[MACE-MPA-0 (machine-learned potential)] orthorhombic SnSiO₄ (C222₁): V/N = 17.9 Å³/atom
[MACE-MPA-0 (machine-learned potential)] orthorhombic Ti₄V₄CN₇ (Amm2): V/N = 9.1 Å³/atom
[r²SCAN] ZrW2MoN4 (P3m1), +2% uniaxial strain along [11-20]: V/N = 10.7 Å³/atom
[r2SCAN+D3(BJ)] hexagonal ZnGeN₂ (P6̄m2): average DOS within approximately ±0.2 eV of the Fermi level = 0.326 states/eV per atom
[GGA-PBE] cubic BaHfMoO₆ (F4̄3m) (remark: without LO-TO splitting): highest optical phonon frequency at Γ = 852 cm-1
[GGA-PBEsol] B32 LiGa: E_form = -0.34 eV atom⁻¹ [measured: formation enthalpy -69 kJ/mol (by direct reaction calorimetry)]
[LDA (VWN)] tetragonal Bi₂O₂Se (I4/mmm), uniaxially strained by -0.75% along [001]: calculated band-gap energy = 0.27 eV
[PET-OMAD-S (machine-learned potential)] monoclinic IrPd₂Au₃ (C2/m): V/N = 15.6 Å³/atom
[HSE06@PBE] Cd3Zn3S5Se (P3m1): calculated E_g (direct) = 2.219 eV
[HSE06+D3(BJ)] cubic Ag2O (Pn-3m): calculated band-gap energy = 1.12 eV [measured: band gap 1.4 eV (direct, approximate)]
[GGA-PBE] Pb2TiSnO6 (P4/mmm) (remark: doubtful): hole effective mass (harmonic mean over directions) = 0.500 m₀
[GGA-PBEsol] rock-salt SnS (Fm-3m): V/N = 23.6 Å³/atom [measured: volume 24.39 Å³/atom (diffraction)]
[LDA] rhombohedral ScBi₂GaO₆ (R3̄), biaxial ε_∥ = -1%, (0001) plane: m_e* = 0.43 m₀
[GGA-PBEsol] monoclinic RuCoSi₂ (P2₁): average DOS within approximately ±0.2 eV of the Fermi level = 0.588 states/eV per atom, DOS spin polarization near E_F = -12.88 %, largest single-site spin moment (m_max) = 0.587 μB
[PBE+D3(BJ)] tetragonal ZrSiTe (P4/nmm), biaxial ε_∥ = +1%, (100) plane (remark: without LO-TO splitting): highest optical phonon frequency at Γ = 337 cm-1
[GGA-PBE] ZrTiSe2Te2, sheet, +1.5% biaxial strain in its plane (remark: doubtful): strain energy E_s = 3.933 meV/atom